First-principles data

At the r2SCAN level, trigonal Th2Y7C3N3F6 [P3m1, No. 156] shows an elongation of the Wulff shape of 1, a degree of flatness of the equilibrium particle shape of 3.54, a Wulff area fraction of the main facet family of 64 %, an area-weighted mean surface energy from the Wulff construction of 0.64 J/m^2, a formation energy ΔEf for a 5 nm crystallite of -2.319 eV/atom and a sphericity Ψ of the equilibrium particle shape of 0.67.
According to the study of a defect in HSE06 (on r2SCAN+rVV10's structures), a fluorine dopant on an oxygen site in hexagonal RbPb4As3O12 [P63, No. 173] has a dopant donor ionisation energy from the conduction-band edge calculated with HSE06 of 2.08 eV, an acceptor transition level of the defect above the valence band maximum (HSE06) of 2.57 eV and a depth of the deepest CTL from the closest band edge (HSE06 hybrid functional) of 2.08 eV.
According to r2SCAN, monoclinic PbLi2O3 [C2/m, No. 12] has an E_form of -1.57 eV/atom.
At the GW (G0W0@r2SCAN) level, tetragonal Cs10Ge4Te3 [P-42m, No. 111] (start: r²SCAN) shows a calculated band-gap energy of 2.16 eV.
At the r2SCAN+U level, GeMoO4 [P2/c] shows a max. atomic moment of 1.08 μB, a magnetisation μ0M of 0.00 T and a ferromagnetic stabilization energy relative to the lowest competing magnetic order of -119 meV per magnetic atom.
According to r2SCAN+D4, the (0001) surface of graphite (C) [P63/mmc] has a work function Φ of 4.30 eV. Experiment gives it a work function of 4.56 eV (graphite (HOPG), (0001) face, UPS secondary electron cut-off).
According to r2SCAN+rVV10, monoclinic AlGa3Cu4Te8 [C2, No. 5] has a V/N of 27.0 A^3/atom.
At the r2SCAN+U level, CaNiMnO4 [Pmc21] shows an E_form of -2.15 eV/atom.
According to r2SCAN, monoclinic Zn21Ir14Ru15Mo10 [C2/m, No. 12] has a calculated band-gap energy of 0.00 eV.
According to r2SCAN, CaZr2ON2 [I4/mmm] has a γ (most stable face and termination) of 0.54 J/m^2.
According to r2SCAN, orthorhombic GaFeB [Pmma, No. 51] has an E_form of -0.08 eV/atom.
At the r2SCAN level, triclinic La4K5HO8 [P-1, No. 2] shows a modulus of rigidity (G) of 33 GPa and a Young's modulus of elasticity of 83 GPa.
According to r2SCAN, the orthorhombic ThB4O8 (110) surface [Pnma, No. 62] has a surface formation energy of 0.97 J/m^2.
According to DD-r2SCANH with spin-orbit coupling, rhombohedral ZnMgTeSe [R3m, No. 160] has a calculated band-gap energy of 2.34 eV.
At the r2SCAN level, monoclinic Zn17ScLa17GeSi18 [Pm, No. 6] shows a B0 of 82 GPa.
At the r2SCAN+rVV10 level, the monoclinic AlCdAg2CsS4 (100) surface [P2/c, No. 13] shows an ionization potential of 3.96 eV.
According to HSE06, triclinic Al7GaAg4Na4O16 [P1, No. 1] has a V/N of 12.7 A^3/atom.
According to G0W0 with spin-orbit coupling, Sr4As2O [P4/nmm] has a calculated band-gap energy of 1.87 eV.
According to r2SCAN, Sc2Hf2GeSe8 [C2/m] has a crystal density of 5.77 g/cc, an energy above the lowest-energy combination of other phases of 38 meV/atom and a cohesive energy of the solid of 4.93 eV/atom.
At the r2SCAN level, monoclinic MoB2O6 [P2/c, No. 13] shows a calculated Eg^dir of 2.83 eV.
At the HSEsol level, orthorhombic InMg3LiO5 [Cmcm, No. 63] shows an E_form of -2.44 eV/atom.
At the r2SCAN level, trigonal Ta16HfB4C15 [P-3m1, No. 164] shows a B0 of 330 GPa.
At the HSE06 level, cubic TeO2 [Ia-3, No. 206] (carriers: electrons) shows a smallest vertical energy difference, up to 5 eV, between the electron band and the next band near the conduction band edge in HSE06 of 1.00 eV.
At the HSE06 level, monoclinic Ti2Ag3NaO6 [C2/m, No. 12] shows a magnetic moment of 0.00 Bohr magnetons per atom.
According to r2SCAN, Co2Si [Pnma] has a magnetisation μ0M of 0.57 T, a magnitude of the spin polarization at the Fermi level of 29 % and a ferromagnetic stabilization energy relative to the lowest competing magnetic order of 16 meV per magnetic atom.
According to r2SCAN, rhombohedral Sr11O10S [R-3m, No. 166] has a B0 of 88 GPa.
According to r2SCAN, Cs2SiP2 [Ibam] has a modulus of rigidity (G) of 9 GPa and a Young's modulus of elasticity of 22 GPa.
According to r2SCAN, rhombohedral HfUC2 [R-3m, No. 166] has a B0 of 164 GPa.
According to r2SCAN+rVV10, monoclinic Sc9K2RbTe12 [C2/m, No. 12] has an E_form of -1.42 eV/atom.
According to HSE06+D3, tetragonal Li4NaCs2SbTe2 [P4/nmm, No. 129] has a calculated Eg^dir of 1.79 eV, a calculated SOC-corrected band gap of 1.57 eV, a crystal density of 4.33 g/cc and an energy above the lowest-energy combination of other phases of 30 meV/atom.
At the r2SCAN level, monoclinic Hf20KHTe8 [Pm, No. 6] shows a crystal density of 9.50 g/cc, an energy above the lowest-energy combination of other phases of 30 meV/atom, a cohesive energy of the solid of 5.45 eV/atom and a DOS at the Fermi level of 0.50 per eV per atom.
According to HSE06, trigonal AlGaSe3 [P31c, No. 159] has a calculated band-gap energy of 2.19 eV.